We ran PET-MAD-S 1.6+D3(BJ) (machine-learned potential) on SC16 GaAs (space group Pa-3) (remark: without LO-TO splitting) and found that its highest Γ-point phonon frequency is 257 cm⁻¹. When GaAs (F-43m) is measured, the highest zone-centre phonon is 269 cm⁻¹ (far-infrared ellipsometry). When MgZn2As2 (space group No. 164) (at the lattice parameters of MgZn2P2) is calculated with SevenNet-l3i5 (machine-learned potential) (remark: without LO-TO splitting), the highest Γ-point phonon frequency is 226 cm⁻¹. We ran r²SCAN on CdZn3Se3Te (space group P3m1) (+0.75% uniaxial strain along [11-20]) (remark: without LO-TO splitting) and found that its highest Γ-point phonon frequency is 225 cm⁻¹. When trirutile-type MgTa2O6 is calculated with MACE-MPA-0+D3(BJ) (machine-learned potential) (remark: without LO-TO splitting), the highest Γ-point phonon frequency is 881 cm⁻¹. We ran r²SCAN on Ru2Co3Ag (space group No. 123) (remark: without LO-TO splitting) and found that its highest Γ-point phonon frequency is 248 cm⁻¹. When cubic pyrochlore Ca2Ta2O7 (-1.5% axial strain in the [111] direction) is calculated with PBEsol (remark: without LO-TO splitting), the highest Γ-point phonon frequency is 921 cm⁻¹. When LaGe5 (space group No. 71) (under biaxial strain of +0.75% in the (100) plane) is calculated with PET-OMat-S (machine-learned potential) (remark: without LO-TO splitting), the highest Γ-point phonon frequency is 201 cm⁻¹. We ran PBEsol on InGa2BSb3P (space group No. 8) (remark: without LO-TO splitting) and found that its highest Γ-point phonon frequency is 579 cm⁻¹. When LuAlO3 (space group No. 11) is calculated with r²SCAN (remark: without LO-TO splitting), the highest Γ-point phonon frequency is 797 cm⁻¹. When GaAlN2 (space group Cm) (+0.75% uniaxial strain along [100]) is calculated with r²SCAN (remark: without LO-TO splitting), the highest Γ-point phonon frequency is 720 cm⁻¹. We ran LDA on CuLi (space group No. 221) (remark: without LO-TO splitting) and found that its highest Γ-point phonon frequency is 421 cm⁻¹. When In3NAs2 (space group P3m1) is calculated with PBEsol (remark: without LO-TO splitting), the highest Γ-point phonon frequency is 508 cm⁻¹. When ZrSeTe (space group No. 12) (-1.6% axial strain in the [100] direction) is calculated with rVV10 (remark: without LO-TO splitting), the highest Γ-point phonon frequency is 222 cm⁻¹. When TiNi5Sb (space group No. 123) is calculated with PET-OMat-S (machine-learned potential) (remark: without LO-TO splitting), the highest Γ-point phonon frequency is 286 cm⁻¹. We ran GFN1-xTB (tight binding) on gray tin (Sn) (under biaxial strain of -1% in the (110) plane) (remark: without LO-TO splitting) and found that its highest Γ-point phonon frequency is 219 cm⁻¹. Measurements on Sn (diamond cubic (alpha-Sn), Fd-3m) find a highest zone-centre phonon of 198 cm⁻¹ (film, 300 K, Raman spectroscopy). When Sc3InN4 (space group No. 139) (at 1.5 gigapascals) is calculated with PET-OMat-S (machine-learned potential) (remark: without LO-TO splitting), the highest Γ-point phonon frequency is 514 cm⁻¹. We ran PBEsol on In4AlSb3P2 (space group Cm) (remark: without LO-TO splitting) and found that its highest Γ-point phonon frequency is 403 cm⁻¹. We ran PBEsol on TaAgAl2 (space group No. 123) (remark: without LO-TO splitting) and found that its highest Γ-point phonon frequency is 287 cm⁻¹. We ran vdW-DF2 on HIrSSe (space group No. 160) (remark: without LO-TO splitting) and found that its highest Γ-point phonon frequency is 2225 cm⁻¹. When NbAu2 (space group No. 139) is calculated with optB88-vdW (remark: without LO-TO splitting), the highest Γ-point phonon frequency is 185 cm⁻¹. We ran HSE06 on Mo2Pt3Ni (space group P-6m2) (remark: doubtful: the cells may be in different spin or electronic states, so their differences needn't come from the stated change; without LO-TO splitting) and found that its highest Γ-point phonon frequency is 241 cm⁻¹. When WC-type ZrS (under biaxial strain of -1% in the (10-10) plane) is calculated with PBEsol (remark: without LO-TO splitting), the highest Γ-point phonon frequency is 339 cm⁻¹. We ran HSE06 on CaPtSiGe2 (space group No. 107) (under biaxial strain of -1.2% in the (110) plane) (remark: without LO-TO splitting) and found that its highest Γ-point phonon frequency is 380 cm⁻¹. We ran HISS on Sn2GeSi5 (space group No. 111) (remark: without LO-TO splitting) and found that its highest Γ-point phonon frequency is 464 cm⁻¹.